- GdFeO3-type YVO3: r2SCAN+U formation energy -3.3 eV per atom
- tetragonal Al2BiAs (I-42d): HSE06 hybrid DFT computed least direct gap 1.40 eV
- BiSnO2Br (I4mm): r2SCAN+rVV10 (remark: with spin-orbit coupling) energy above competing phases 93 meV/atom
- TlBiCu16Hg6Ge8S32 (Cm), no spin: r2SCANh computed band gap 1.2 eV
- rhombohedral Sr3Sc4O9 (R3): HSE06 hybrid DFT volume 14 Å³ per atom
- triclinic Cu2InAlSe3S (P1): r2SCAN+rVV10 bulk modulus 73 GPa
- tetragonal PdInSb (P42/mmc), (110) slab: RPA, on RPBE's structures adsorption energy of H in the RPA 0.02 eV, adsorption energy of CO in the RPA -0.55 eV, adsorption energy of H less that of CO in the RPA 0.57 eV
- orthorhombic antimony selenide (Pnma): a fit to the RPA's screening (on r2SCAN's bands) inverse range of the screening 1.18 Å⁻¹
- wurtzite zinc telluride: evGW0 from r2SCAN least direct gap by evGW0 2.75 eV; vs measured: ZnTe (P63mc): band gap 2.3 eV (nanostructure, micro-photoluminescence of single nanowires at room temperature)
- Mg2In2Te2Se3 (P-3m1): r2SCAN+rVV10 volume 28 Å³ per atom
- triclinic V40BeC16 (P1), spin-unpolarized: r2SCAN meta-GGA density 6.18 g/cm³, cohesive energy 5.91 eV/atom, states at Fermi level 0.491 per eV per atom
- rhombohedral Sb2Te2S (R-3m): r2SCAN+rVV10 magnetic moment 0.0 μB per atom
- monoclinic BaLa3Sc4O11(OH) (Pm): HSE06 hybrid DFT formation energy -3.4 eV per atom
- rhombohedral ordered AlSb0.5P0.5 (R3m): r2SCAN meta-GGA electronic permittivity by r2SCAN 8.89
- monoclinic Cu2CdGeTe3Se (Cm), Li interstitial defect (Li_i): the study of a defect (r2SCAN+rVV10, against HSE06's band edges) defect's formation energy in mid-gap, under the growth that favours it 0.84 eV, interstitial's formation energy in mid-gap, from its element -1.08 eV
- hexagonal Hf6NiAl2 (P-62m): r2SCAN meta-GGA density 11.22 g/cm³, energy above competing phases -25 meV/atom, cohesive energy 5.92 eV/atom, states at Fermi level 0.80 per eV per atom
- Zr3Pd3Sb4 (I-43d), (110) surface, another cut: r2SCAN+rVV10 (remark: may be polar) surface energy 1.4 J/m²
- orthorhombic ammonia borane (NH3BH3) (Cmc21): r2SCAN+rVV10 magnetic moment 0.0 μB per atom
- tetragonal Hf3SiO8 (I-42m): r2SCAN+rVV10 mean surface energy of the equilibrium shape 1.86 J/m², share of the equilibrium shape on its main form of face 28 %, flatness of the equilibrium shape 1.07, elongation of the equilibrium shape 1, sphericity of the equilibrium shape 0.955, formation energy of a 5 nm particle -3.485 eV per atom
- ScMoSi (Pnma), (101) surface, slab: large: r2SCAN meta-GGA adsorption energy of O by r2SCAN -3.22 eV
- orthorhombic BaAg2SnS4 (I222): HSE06 hybrid DFT computed least direct gap 1.88 eV, computed band gap with spin-orbit coupling 1.32 eV; vs measured: band gap 1.77 eV (powder, UV-Vis-NIR diffuse reflectance)
- trirutile Cr2WO6: r2SCAN+U shear modulus 115 GPa, Young's modulus 296 GPa
- tetragonal B2AsP (I-42d): r2SCAN meta-GGA energy of the cheapest swap of two unlike atoms 2.49 eV
- MnO2 (I4/m): r2SCAN+U bulk modulus 139 GPa; vs measured: MnO2 (phase not stated): bulk modulus 340 GPa (polycrystal, adiabatic, Birch-Murnaghan fit, initial density 4.31 g/cm3, shock-wave Hugoniot)